Computed values

According to WC, LuSc2N3 (Immm) (+1.6% uniaxial strain along [001]) has a cell volume per atom of 12.0 Å³/atom. According to GGA-PBE, wurtzite-derived magnesium germanium nitride (-1.5% (001) biaxial strain) has a static dielectric constant of 9.1. According to GW (G0W0 from PBE), 1T-tin disulfide has a calculated E_gap of 2.12 eV. Experimentally, it has a band gap of 2.3 eV (hexagonal). According to GGA-PBEsol, ScTaNb2Mn2 (Imm2, no. 44) (-3% (001) biaxial strain) has a first-shell Nb bond distance (max.) of 3.051 Å and an out-of-plane strain ε⊥ for the (001) orientation of 3.969 %. At the GGA-PBE level, SrCaMoWO8 (I-4, no. 82) (+2% (001) biaxial strain) shows an out-of-plane strain ε⊥ for the (001) orientation of -1.617 %. According to GGA-PBE, Ba2ZrPbO6 (P4/mmm, no. 123) has a calculated Eg^dir of 1.548 eV. According to DFT-LDA, face-centered cubic cobalt (spin-polarized, FM) has a magnetization M of 1.56 μ_B/atom. Experimentally, Co (fcc, Fm-3m) has a saturation moment per atom of 1.7 μB (approximate value). At the B3LYP level, Zn4SeTe3 (P-4m2, no. 115) shows a calculated E_gap of 2.38 eV. According to DFT-LDA, ZrWSe2Te2 (P3m1, no. 156) (remark: doubtful: it includes the strain energy of another functional's geometry) has a ΔHf of -0.57 eV atom⁻¹. At the GGA-PBE level, TlAlH4 (P4/mmm) shows a wavenumber of the lowest-lying optical phonon at the Brillouin zone centre (negative if imaginary) of -69.76 cm-1. According to GGA-PBE, niobium nitride (I41md, no. 109) has a theoretical density of 8.104 g/cm³, a mean NN distance of 2.225 Å, a unit-cell parameter a of 2.912 Å, a lattice parameter c of 10.34 Å and an average distance from the N site to its 6 nearest neighbors of 2.240 Å. As measured, NbN (cubic, Fm-3m) has a density of 8.36 g/cm³ (theoretical (X-ray) density). According to r²SCAN, CoIr3Si4 (Pm) has a density of states at the Fermi level of 0.401 states/eV per atom. At the rSCAN level, YScInN3 (Imm2, no. 44) (remark: doubtful: it includes the strain energy of another functional's geometry) shows a ΔHf of -1.32 eV atom⁻¹. According to GGA-PBEsol, CdCuO2 (P4/mmm, no. 123) has a density of states within about 0.2 eV of the Fermi energy of 0.593 states/eV per atom and a Fermi-surface average of vF of 3.472 10⁵ m/s. According to GGA-PBEsol, La2Ru6SiGe3 (P-6m2, no. 187) (-1.2% (0001) biaxial strain) (remark: doubtful) has a strain energy of 4.472 meV/atom. According to DFT-LDA, 2H-aluminum nitride (-0.8% (10-10) biaxial strain) (remark: without LO-TO splitting) has a highest-frequency Γ mode without LO–TO splitting of 746 cm-1. As measured, AlN (F-43m) has a highest zone-centre phonon of 646 cm⁻¹ (film, infrared spectroscopic ellipsometry). At the GGA-PBE level, PbCdTe2 (R-3m, no. 166) shows a Hill shear modulus of 17.41 GPa, a Hill Young's modulus EH of 45.96 GPa, an elastic stiffness coefficient c11 of 65.09 GPa, an elastic stiffness coefficient c12 of 30.79 GPa, an elastic stiffness coefficient c13 of 32.24 GPa and an elastic stiffness coefficient c33 of 61.82 GPa. According to GGA-PBEsol, Ni4Cd3Ge3 (P2/m, no. 10) (at a pressure of 10 GPa) has a density of states within about 0.2 eV of the Fermi energy of 0.325 states/eV per atom. At the r²SCAN level, AgBaLaTeO6 (F-43m) shows a ΔHf of -2.01 eV atom⁻¹. At the MACE-MPA-0 (machine-learned potential) level, PtNiGeSi (P21/m) shows a ΔHf of -0.49 eV atom⁻¹. At the PET-OMat-S (machine-learned potential) level, Nb5P6 (P63/mcm, no. 193) shows a wavenumber of the lowest-lying optical phonon at the Brillouin zone centre (negative if imaginary) of -55.22 cm-1. According to PET-MAD-S 1.6+D3(BJ) (machine-learned potential), HfSnO4 (Cmmm, no. 65) has a wavenumber of the lowest-lying optical phonon at the Brillouin zone centre (negative if imaginary) of 114.5 cm-1. According to HSE06@PBE, SiO2 (P6222) has a calculated Eg^dir of 7.821 eV. Experimentally, SiO2 (P42/mnm) has an optical gap of 8.75 eV (single crystal, 290 K, optical absorption threshold). According to WC, B2AsSb (R3m) has a calculated E_gap of 0.64 eV.